{"formula": "monoclinic Br2 P2 S1", "sg": "P2/c", "xc": "HSE06", "computed least direct gap [eV]": 3.01}
{"formula": "monoclinic Mo1 Na1 Nb1 O6", "sg": "P2_1", "xc": "r2SCANh", "computed least direct gap [eV]": 3.45, "density [g/cm³]": 4.53}
{"formula": "SrLaCuS3", "sg": "Pnma", "xc": "HSE06", "computed least direct gap [eV]": 2.03, "density [g/cm³]": 4.77, "energy above competing phases [meV/atom]": -23, "experiment": "SrLaCuS3 (alloy, Pnma): band gap = 1.86 eV (diffuse reflectance)"}
{"formula": "RbCaH3", "sg": "Pm-3m", "xc": "HSE06", "computed least direct gap [eV]": 4.45}
{"formula": "tellurantimony (Sb2Te3)", "xc": "HSE06", "computed least direct gap [eV]": 0.48}
{"formula": "monoclinic Cl6 K3 Sc1", "sg": "P2_1/c", "xc": "HSE06", "computed least direct gap [eV]": 5.55}
{"formula": "KAlBr4", "sg": "I41/a", "xc": "r2SCAN+rVV10", "computed least direct gap [eV]": 4.69}
{"formula": "monoclinic Cs1 Cu2 Rb1 Se2", "sg": "P2_1/m", "xc": "HSE06", "computed least direct gap [eV]": 2.52}
{"formula": "rhombohedral In2 P2 Sr1", "sg": "R-3m", "xc": "HSE06", "computed least direct gap [eV]": 0.83}
{"formula": "monoclinic K2 O13 Ti6", "sg": "C2/m", "xc": "HSE06", "computed least direct gap [eV]": 4.72, "density [g/cm³]": 3.00, "energy above competing phases [meV/atom]": 32}
{"formula": "monoclinic O5 Ta2", "sg": "C2/m", "xc": "HSE06+D3", "computed least direct gap [eV]": 4.64, "density [g/cm³]": 7.71, "energy above competing phases [meV/atom]": 26, "experiment": "O5 Ta2 (Amm2): band gap = 4.0 eV (powder, diffuse reflectance); O5 Ta2 (phase not stated): density = 8.2 g/cm³ (given as specific gravity)"}
{"formula": "Ba3ZrO5", "sg": "Amm2", "xc": "HSE06", "computed least direct gap [eV]": 4.24}
{"formula": "tetragonal B1 Li3 N2", "sg": "I4/mmm", "xc": "HSE06", "computed least direct gap [eV]": 2.83}
{"formula": "trigonal Ba1 Ge1 H1 In1", "sg": "P3m1", "xc": "HSE06", "computed least direct gap [eV]": 0.86}
{"formula": "orthorhombic As1 Cl2 Sc3 Se2", "sg": "Immm", "xc": "HSE06+D3", "computed least direct gap [eV]": 1.17, "density [g/cm³]": 4.02, "energy above competing phases [meV/atom]": 40}
{"formula": "Na3SF", "sg": "Pm-3m", "xc": "HSE06+D3", "computed least direct gap [eV]": 4.18, "density [g/cm³]": 2.52, "energy above competing phases [meV/atom]": 31}
{"formula": "orthorhombic O4 Sn1 Ti1", "sg": "Cmm2", "xc": "HSE06", "computed least direct gap [eV]": 3.61}
{"formula": "cubic H1 Na1", "sg": "F-43m", "xc": "r2SCAN", "computed least direct gap [eV]": 4.75}
{"formula": "orthorhombic As2 K2 Pt1", "sg": "Cmcm", "xc": "HSE06", "computed least direct gap [eV]": 1.96}
{"formula": "CsAlF4", "sg": "P-62m", "xc": "r2SCAN", "computed least direct gap [eV]": 8.12}
{"formula": "rhombohedral Pb3 Sn1 Te4", "sg": "R-3m", "xc": "HSE06", "computed least direct gap [eV]": 0.89}
{"formula": "tetragonal Cl8 Sn1 Sr3", "sg": "I4/mmm", "xc": "HSE06", "computed least direct gap [eV]": 5.06}
{"formula": "tetragonal Ag1 As1 O5 Th3", "sg": "P4/nmm", "xc": "HSE06", "computed least direct gap [eV]": 0.95}
{"formula": "rhombohedral Al2 Ca1 Se4", "sg": "R-3m", "xc": "HSE06+D3", "computed least direct gap [eV]": 1.81, "density [g/cm³]": 3.94, "energy above competing phases [meV/atom]": 112}
{"formula": "orthorhombic O2 Sr1 Te1 Th1", "sg": "Cmcm", "xc": "HSE06", "computed least direct gap [eV]": 2.89, "density [g/cm³]": 7.21}
{"formula": "MgZrF6", "sg": "R-3", "xc": "HSE06", "computed least direct gap [eV]": 9.25}
{"formula": "cubic Al1 F6 Tl3", "sg": "Fm-3m", "xc": "HSE06", "computed least direct gap [eV]": 4.82, "density [g/cm³]": 6.94, "energy above competing phases [meV/atom]": 19}
{"formula": "orthorhombic I1 Sb1 Se1", "sg": "Pnma", "xc": "HSE06", "computed least direct gap [eV]": 2.05}
{"formula": "monoclinic K4 S14 Ti3", "sg": "C2/c", "xc": "HSE06", "computed least direct gap [eV]": 2.18}
{"formula": "SrTa2S4", "sg": "Imm2", "xc": "r2SCAN", "computed least direct gap [eV]": 0.82}
{"formula": "rhombohedral F3 Li1 Pb1", "sg": "R3c", "xc": "HSE06", "computed least direct gap [eV]": 5.67}
{"formula": "orthorhombic La1 Li1 Pb1 Se3", "sg": "Imm2", "xc": "HSE06", "computed least direct gap [eV]": 2.50}